Calculated properties

## CuCrO₂ (C2/m), +2.4% strain along [001], no Poisson relaxation
DFT (PBEsol) results
magnetic moment: 0.00 μB/atom

## K₂CoPdF₆ (P4/mmm)
WC results
remark: doubtful: a missing or small moment may come from starting with too little spin, or none
magnetic moment: 0.25 μB/atom

## Ta2MoVC4 (R-3m), +1% biaxial strain in the (0001) plane
r2SCAN meta-GGA results
density of states within about 0.2 eV of the Fermi level: 0.337 states/eV per atom

## ordered Cd₀.₅Hg₀.₅Cl₂, freestanding sheet
DFT (PBE) results
calculated smallest direct gap: 2.673 eV

## La₂Ir₂I (P6₃/mmc)
DFT (PBE) results
volume: 29.3 Å³/atom

## WNi₂Al (Fm3̄m)
WC results
volume: 12.6 Å³/atom

## W2Mo2Se7Te (P3m1), +2% biaxial strain in the (0001) plane
SevenNet-0+D3(BJ) (machine-learned potential) results
energy relative to the unstrained cell: 10.55 meV/atom
mean in-plane stress, positive in tension: 3.967 GPa

## Cs2NiF6 (Fm-3m)
DFT (PBE) results
remark: doubtful
Poisson's ratio (Hill average): 0.319
transverse speed of sound in a polycrystal: 1.308 km/s

## Ni3Sb (Pmmn), +2% uniaxial strain along [001]
PET-OMAD-S (machine-learned potential) results
energy relative to the unstrained cell: 2.170 meV/atom
uniaxial stress, positive in tension: 2.832 GPa

## Fe3CoNi8 (Pmmm), -1.2% biaxial strain in the (001) plane
DFT (PBEsol) results
volume: 10.5 Å³/atom

## rutile VO2 (P42/mnm)
DFT (PBE) results
elastic constant C13: 146.0 GPa
elastic constant C33: 441.0 GPa
elastic constant C44: 125.9 GPa
Poisson's ratio (Hill average): 0.280

## Sr₂PtTeO₆ (I4/m)
HSE06 hybrid DFT results
calculated band gap: 0.54 eV

## polydymite (Ni₃S₄)
LAK results
density of states within about 0.4 eV of the Fermi level: 0.479 states/eV per atom

## AlB₃N₄ (P6̄m2)
DFT-LDA results
formation energy: -0.92 eV/atom

## LiAgP₂S₆ (C2), biaxially strained by -1% in the (010) plane
DFT (PBEsol) results
electron effective mass: 1.81 m_e

## MgHgCu (Imma)
r2SCAN+D3(BJ) results
density of states within about 0.2 eV of the Fermi level: 0.295 states/eV per atom

## Li₄ZrS₃O (Cmc2₁), +1.6% [100] uniaxial strain
HSE06@PBE results
calculated band gap: 3.79 eV

## Cu2WS2Se2, sheet, -1.6% biaxial strain in its plane
GLLB-SC results
electron effective mass: 1.16 m_e

## LuAu2In (Fm-3m)
RPBE results
volume: 21.4 Å³/atom
experiment: volume 19.84 Å³/atom (diffraction)

## Ni₅Te₈ (P3̄m1), biaxially strained by +1.6% in the (112̄0) plane
DFT (PBE) results
calculated band gap: 0.00 eV

## ordered Cd₀.₂Zn₀.₈S (R3m), biaxially strained by +1.2% in the (0001) plane
DFT (PBEsol) results
calculated band gap: 1.56 eV
experiment: Cd0.2Zn0.8S (alloy, F-43m): band gap 3.25 eV (film, 190 nm, optical absorption)

## ordered Sn₀.₅Ge₀.₅HfO₄ (Cmm2), under 6 GPa pressure
DFT (PBE) results
longest distance from Ge to its first shell of neighbours: 1.936 Å
change in volume: -2.786 %

## Rb2CdSnIBr5 (Pmmm)
DFT (PBE) results
calculated band gap: 0.00 eV

## Fe7Ni (C2/m)
EAM (force field) results
shear modulus (Hill average): 77.35 GPa
Young's modulus (Hill average): 203.9 GPa

## ordered Ba₀.₅Sr₀.₅NbO₃ (Fm3̄m)
DFT (PBE) results
volume: 13.7 Å³/atom

## CdSnTe₂ (Cmmm), under +4.5% shear between [010] and [001]
DFT-LDA results
energy relative to the unstrained cell: 3.025 meV/atom
shear stress: 0.768 GPa

## hexagonal LaBr₃ (P6₃/m)
DFT (PBE) results
density: 4.858 g/cm³
mean distance to the nearest neighbour: 3.106 Å
lattice constant a: 8.148 Å
lattice constant c: 4.502 Å
mean distance from the Br site to its 11 nearest neighbours: 3.516 Å
experiment: density 5.1 g/cm³, a = 7.971, c = 4.522 Å

## Zr₃Si₃N₈ (R3), +0.8% [0001] uniaxial strain
TPSS results
calculated smallest direct gap: 2.491 eV

## Co3Al2GeO8 (Imm2)
DFT (PBEsol) results
volume: 9.6 Å³/atom

## LiLa₄AuO₈ (Cmmm), +4.5% strain along [001], no Poisson relaxation
HSE06@PBE results
calculated band gap: 3.34 eV

## TiSiC2 (P-4m2)
PET-OMat-S (machine-learned potential) results
elastic constant C44: 29.82 GPa
Poisson's ratio (Hill average): 0.368
longitudinal speed of sound in a polycrystal: 8.298 km/s
transverse speed of sound in a polycrystal: 3.788 km/s
elastic Debye temperature: 555.8 K

## GaN, biaxially strained by -2% in the (0001) plane
DFT-LDA results
calculated smallest direct gap: 2.014 eV
experiment: unstrained GaN (2H, P63mc): band gap 3.4 eV